DFT results

1. cubic InWO<sub>3</sub> (space group Pm-3m, no. 221), started as R-3c: PW91 (remark: doubtful: it includes the strain energy of another functional's geometry) formation energy -1.59 eV/atom
2. cubic CaNbO<sub>3</sub>: PBE incompressibility 180 GPa
3. orthorhombic W<sub>5</sub>Ta (space group Cmmm, no. 65): EAM (force field) incompressibility 287 GPa
4. tetragonal In<sub>2</sub>AlP<sub>2</sub>Sb (space group I-4m2, no. 119): PET-MAD-S 1.6 (machine-learned potential) incompressibility 61 GPa
5. tetragonal ordered Zr<sub>0.5</sub>Ti<sub>0.5</sub>O<sub>2</sub> (space group P-4m2, no. 115): r2SCAN calculated band gap 2.75 eV [expt.: Zr0.5Ti0.5O2 (alloy, Pbcn): band gap 3.65 eV (diffuse reflectance at room temperature)]
6. Ge5SiC2 (space group R3m): AM05 average volume per atom 17.0 Å3/atom
7. orthorhombic W<sub>2</sub>MoSi<sub>6</sub> (space group C222, no. 21), +1.5% biaxial strain in the (001) plane, other dimensions held: PBEsol lowest zone-centre optic mode frequency (negative when imaginary) 151.0 1/cm
8. trigonal TaSi<sub>4</sub>C<sub>5</sub> (space group P3m1, no. 156), +1.5% biaxial strain in the (0001) plane: r2SCAN+rVV10 DOS near E<sub>F</sub> (about ±0.2 eV) 0.233 states/eV per atom